{"formula": "PtPaO5", "sg": "C2/c, No. 15", "xc": "r2SCAN meta-GGA", "average volume per atom [A^3/atom]": 13.8}
{"formula": "C8H10Br2MnN4O2", "sg": "C2/c", "xc": "r²SCAN+rVV10", "average volume per atom [A^3/atom]": 11.1}
{"formula": "Ba2LaMoO6", "sg": "C2/m, No. 12", "xc": "r²SCAN+U", "average volume per atom [A^3/atom]": 16.0}
{"formula": "Ba2CaZn3Ge4", "sg": "P-4m2, No. 115", "xc": "r2SCAN meta-GGA", "average volume per atom [A^3/atom]": 23.8}
{"formula": "ordered ScSb0.25As0.75", "sg": "Cmmm, No. 65", "xc": "r2SCAN meta-GGA", "average volume per atom [A^3/atom]": 21.7}
{"formula": "Zr4V3Mn5", "sg": "Amm2, No. 38", "xc": "r2SCAN meta-GGA", "average volume per atom [A^3/atom]": 16.5}
{"formula": "RbKPdS2", "sg": "Imm2, No. 44", "xc": "r²SCAN+rVV10", "average volume per atom [A^3/atom]": 24.8}
{"formula": "Nb2OTe4Cl10", "sg": "P-1", "xc": "r²SCAN+rVV10", "average volume per atom [A^3/atom]": 27.3}
{"formula": "PaNpPu2S4", "sg": "P2/m, No. 10", "xc": "r2SCAN meta-GGA", "average volume per atom [A^3/atom]": 22.0}
{"formula": "In2BiTe", "sg": "R-3m, No. 166", "xc": "r²SCAN+rVV10", "average volume per atom [A^3/atom]": 29.8}
{"formula": "SrAg4Bi2", "sg": "R-3m", "xc": "r2SCAN meta-GGA", "average volume per atom [A^3/atom]": 24.7}
{"formula": "Ca4Pd2Ag3", "sg": "P-3m1", "xc": "r2SCAN meta-GGA", "average volume per atom [A^3/atom]": 22.9}
{"formula": "Na5Pu3O12", "sg": "P-62m", "xc": "r²SCAN+U", "average volume per atom [A^3/atom]": 13.7}
{"formula": "Sr3PdAg", "sg": "P2_1/c, No. 14", "xc": "r2SCAN meta-GGA", "average volume per atom [A^3/atom]": 34.7}
{"formula": "MgIr2", "sg": "P6_3/mmc, No. 194", "xc": "r2SCAN meta-GGA", "average volume per atom [A^3/atom]": 16.2, "measured": "volume 16.17 Å³/atom (diffraction)"}
{"formula": "ZrTi2V", "sg": "P4/mmm, No. 123", "xc": "r2SCAN meta-GGA", "average volume per atom [A^3/atom]": 18.2}